According to r2SCAN+rVV10, rock-salt YS [Fm-3m] has a modulus of rigidity of 50 GPa and a modulus of elasticity in tension of 129 GPa. Experiment gives it a shear modulus of 48.88 GPa (single crystal, isotropic average of ultrasonic single-crystal elastic constants) and a Young's modulus of 125.5 GPa (single crystal, isotropic average of ultrasonic single-crystal elastic constants).

According to r2SCAN+rVV10, Sr2GeTe2S2 [P21/m] has a modulus of rigidity of 20 GPa and a modulus of elasticity in tension of 51 GPa.

At the r2SCAN+rVV10 level, Ag2GeTeS2 [Cmc21] shows a modulus of rigidity of 14 GPa and a modulus of elasticity in tension of 37 GPa.

At the r2SCAN meta-GGA level, LuTaN2 [P63/mmc] shows a modulus of rigidity of 195 GPa and a modulus of elasticity in tension of 474 GPa.